DFT (PBEsol) gives MgCdZn2Te2S2 in Cm a Hill-averaged shear modulus GH of 19.98 GPa, a VRH-averaged elastic modulus E of 53.28 GPa, a max. Γ phonon freq. (computed cell) of 341.7 1/cm, a MgCdZn2S4–MgCdZn2Te4 mixing energy (Cm endmembers as reference) of 52.28 meV per atom, a Poisson's ratio νH in the Hill approximation of 0.334 and a polycrystalline longitudinal sound velocity of 4.098 km/s.
rigid-ion Morse (force field) gives Sr2SiO4 in I4/mmm a Hill-averaged shear modulus GH of 54.20 GPa, a VRH-averaged elastic modulus E of 143.1 GPa, an elastic stiffness coefficient c11 of 162.0 GPa, an elastic stiffness coefficient c12 of 103.4 GPa, an elastic stiffness coefficient c13 of 116.2 GPa and an elastic stiffness coefficient c33 of 210.8 GPa.
PET-OMAD-S (machine-learned potential) gives Si2N2O in Cmc21 a Hill-averaged shear modulus GH of 95.52 GPa, a VRH-averaged elastic modulus E of 228.8 GPa, a Poisson's ratio νH in the Hill approximation of 0.198, a polycrystalline longitudinal sound velocity of 9.562 km/s, a polycrystalline transverse sound velocity of 5.868 km/s and a Debye temperature from elastic constants of 842.4 K. Experimentally, Si2N2O (Cmc21) has a shear modulus of 100 GPa (ceramic, extrapolated to zero porosity, MgO additive, ultrasonic phase comparison), a Young's modulus of 220 GPa (ceramic, hot-pressed) and a Poisson's ratio of 0.2 (polycrystal, 100% dense, ultrasonic pulse-echo overlap and resonance).
PET-OMAD-S (machine-learned potential) gives MgScNO in No. 123 a Hill-averaged shear modulus GH of 141.2 GPa, a VRH-averaged elastic modulus E of 336.3 GPa, an elastic stiffness coefficient c11 of 373.4 GPa, an elastic stiffness coefficient c12 of 70.14 GPa, an elastic stiffness coefficient c13 of 101.5 GPa and an elastic stiffness coefficient c33 of 339.8 GPa.
DFT (r2SCAN) gives TiSiC2 in No. 160 a Hill-averaged shear modulus GH of 77.30 GPa, a VRH-averaged elastic modulus E of 204.2 GPa, an elastic stiffness coefficient c11 of 359.8 GPa, an elastic stiffness coefficient c12 of 106.9 GPa and an elastic stiffness coefficient c13 of 97.91 GPa.
PET-OMat-S (machine-learned potential) gives HfVGe4 in C2/m a Hill-averaged shear modulus GH of 59.27 GPa, a VRH-averaged elastic modulus E of 151.9 GPa, a Poisson's ratio νH in the Hill approximation of 0.281, a polycrystalline longitudinal sound velocity of 4.734 km/s, a polycrystalline transverse sound velocity of 2.610 km/s and a Debye temperature from elastic constants of 339.9 K.
MACE-MPA-0 (machine-learned potential) gives Na3LiTe2 in No. 115 a Hill-averaged shear modulus GH of 11.51 GPa, a VRH-averaged elastic modulus E of 29.47 GPa, an elastic stiffness coefficient c11 of 38.32 GPa, an elastic stiffness coefficient c12 of 14.05 GPa, an elastic stiffness coefficient c13 of 14.55 GPa and an elastic stiffness coefficient c33 of 37.76 GPa.
GFN1-xTB (tight binding) gives Ga4PAs2Sb in No. 160 a Hill-averaged shear modulus GH of 23.57 GPa, a VRH-averaged elastic modulus E of 62.41 GPa, an elastic stiffness coefficient c11 of 91.02 GPa, an elastic stiffness coefficient c12 of 49.46 GPa, an elastic stiffness coefficient c13 of 33.89 GPa and an elastic stiffness coefficient c33 of 114.4 GPa.
PET-MAD-S 1.6 (machine-learned potential) predicts that ZnInAlTe4 in No. 82 has a Hill-averaged shear modulus GH of 18.91 GPa, a VRH-averaged elastic modulus E of 46.67 GPa, an elastic stiffness coefficient c11 of 44.82 GPa, an elastic stiffness coefficient c12 of 17.98 GPa, an elastic stiffness coefficient c13 of 23.12 GPa and an elastic stiffness coefficient c33 of 45.98 GPa.
PET-OMat-S (machine-learned potential) predicts that MgScCoNi3 in No. 160 has a Hill-averaged shear modulus GH of 64.14 GPa, a VRH-averaged elastic modulus E of 165.3 GPa, a max. Γ phonon freq. (computed cell) of 338.3 1/cm, a MgScNi4–MgScCo4 mixing energy (F-43m endmembers as reference) of 23.88 meV per atom, a Poisson's ratio νH in the Hill approximation of 0.288 and a polycrystalline longitudinal sound velocity of 5.842 km/s.
MACE-MPA-0 (machine-learned potential) predicts that TiAgSn in No. 194 has a Hill-averaged shear modulus GH of 31.67 GPa, a VRH-averaged elastic modulus E of 84.94 GPa, a Poisson's ratio νH in the Hill approximation of 0.341, a polycrystalline longitudinal sound velocity of 4.071 km/s, a polycrystalline transverse sound velocity of 2.001 km/s and a Debye temperature from elastic constants of 249.8 K.
SevenNet-0+D3(BJ) (machine-learned potential) predicts that Mg4ZnCdO6 in No. 12 has a Hill-averaged shear modulus GH of 72.66 GPa, a VRH-averaged elastic modulus E of 187.8 GPa, a max. Γ phonon freq. (computed cell) of 618.5 1/cm, a Mg2CdO3–Mg2ZnO3 mixing energy (P-3m1 endmembers as reference) of 16.09 meV per atom, a Poisson's ratio νH in the Hill approximation of 0.292 and a polycrystalline longitudinal sound velocity of 6.991 km/s.
PET-OMat-S (machine-learned potential) predicts that LaPd5Al2 in No. 139 has a Hill-averaged shear modulus GH of 39.89 GPa, a VRH-averaged elastic modulus E of 107.4 GPa, an elastic stiffness coefficient c11 of 168.5 GPa, an elastic stiffness coefficient c12 of 84.63 GPa, an elastic stiffness coefficient c13 of 96.22 GPa and an elastic stiffness coefficient c33 of 159.6 GPa.
PET-OMat-S (machine-learned potential) gives CuZrSn in No. 186 a Hill-averaged shear modulus GH of 61.12 GPa, a VRH-averaged elastic modulus E of 152.8 GPa, an elastic stiffness coefficient c11 of 187.7 GPa, an elastic stiffness coefficient c12 of 72.81 GPa, an elastic stiffness coefficient c13 of 65.13 GPa and an elastic stiffness coefficient c33 of 143.9 GPa.
MACE-MPA-0 (machine-learned potential) predicts that Ca4La2AlInO2 in No. 139 has a Hill-averaged shear modulus GH of 37.76 GPa, a VRH-averaged elastic modulus E of 92.65 GPa, a max. Γ phonon freq. (computed cell) of 266.8 1/cm, a Poisson's ratio νH in the Hill approximation of 0.227, a polycrystalline longitudinal sound velocity of 5.041 km/s and a polycrystalline transverse sound velocity of 2.996 km/s.
MACE-MPA-0 (machine-learned potential) gives SrBeAsH in P3m1 a Hill-averaged shear modulus GH of 46.14 GPa, a VRH-averaged elastic modulus E of 112.7 GPa, an elastic stiffness coefficient c11 of 158.0 GPa, an elastic stiffness coefficient c12 of 45.76 GPa, an elastic stiffness coefficient c13 of 32.88 GPa and an elastic stiffness coefficient c33 of 92.34 GPa.
PET-OMAD-S (machine-learned potential) predicts that YGaSi2O7 in C2 has a Hill-averaged shear modulus GH of 62.14 GPa, a VRH-averaged elastic modulus E of 163.7 GPa, a max. Γ phonon freq. (computed cell) of 989.1 1/cm, an Y2Si2O7–Ga2Si2O7 mixing energy (C2/m endmembers as reference) of 9.487 meV per atom, a Poisson's ratio νH in the Hill approximation of 0.317 and a polycrystalline longitudinal sound velocity of 7.317 km/s.
PET-MAD-S 1.6 (machine-learned potential) predicts that Ba3Sc2O6 in No. 139 has a Hill-averaged shear modulus GH of 49.09 GPa, a VRH-averaged elastic modulus E of 126.0 GPa, an elastic stiffness coefficient c11 of 150.4 GPa, an elastic stiffness coefficient c12 of 87.89 GPa, an elastic stiffness coefficient c13 of 58.21 GPa and an elastic stiffness coefficient c33 of 164.3 GPa.
PET-OMat-S (machine-learned potential) predicts that RbAgSnCl6 in No. 149 has a Hill-averaged shear modulus GH of 3.36 GPa, a VRH-averaged elastic modulus E of 9.19 GPa, an elastic stiffness coefficient c11 of 22.81 GPa, an elastic stiffness coefficient c12 of 15.06 GPa, an elastic stiffness coefficient c13 of 8.27 GPa and an elastic stiffness coefficient c33 of 10.38 GPa.
PET-OMAD-S (machine-learned potential) gives ScZrW4 in No. 216 a Hill-averaged shear modulus GH of 75.02 GPa, a VRH-averaged elastic modulus E of 199.9 GPa, an elastic stiffness coefficient c11 of 283.5 GPa, an elastic stiffness coefficient c12 of 156.9 GPa, an elastic stiffness coefficient c44 of 84.02 GPa and a Poisson's ratio νH in the Hill approximation of 0.333.
BEEF-vdW predicts that Al2SeSH2 in No. 1 has a Hill-averaged shear modulus GH of 9.97 GPa, a VRH-averaged elastic modulus E of 24.82 GPa, a max. Γ phonon freq. (computed cell) of 4422 1/cm and a Poisson's ratio νH in the Hill approximation of 0.245.
MACE-MPA-0 (machine-learned potential) predicts that TiPt4Al in No. 65 has a Hill-averaged shear modulus GH of 54.29 GPa, a VRH-averaged elastic modulus E of 149.6 GPa, a Poisson's ratio νH in the Hill approximation of 0.378, a polycrystalline longitudinal sound velocity of 4.228 km/s, a polycrystalline transverse sound velocity of 1.872 km/s and a Debye temperature from elastic constants of 253.5 K.
MACE-MPA-0+D3(BJ) (machine-learned potential) predicts that Mg4ZnCdSe6 in P1 has a Hill-averaged shear modulus GH of 17.04 GPa, a VRH-averaged elastic modulus E of 46.01 GPa, a max. Γ phonon freq. (computed cell) of 288.2 1/cm, a Mg2CdSe3–Mg2ZnSe3 mixing energy (Cc endmembers as reference) of 2.414 meV per atom, a Poisson's ratio νH in the Hill approximation of 0.350 and a polycrystalline longitudinal sound velocity of 4.298 km/s.
DFT-LDA predicts that Cd2SnS3 in No. 164 has a Hill-averaged shear modulus GH of 34.34 GPa, a VRH-averaged elastic modulus E of 90.61 GPa, an elastic stiffness coefficient c11 of 129.5 GPa, an elastic stiffness coefficient c12 of 59.97 GPa, an elastic stiffness coefficient c13 of 64.22 GPa and an elastic stiffness coefficient c33 of 116.2 GPa.